Calculated properties

HSE06 run on InAl4N5 [Imm2, no. 44], biaxial ε∥ = -2%, (001) plane finished: calculated lowest direct band-gap energy E_dir = 3.445 eV; vs experimental value: Al0.8In0.2N (alloy, P63mc): band gap = 4.24 eV (film, along c, 300 K, spectroscopic ellipsometry)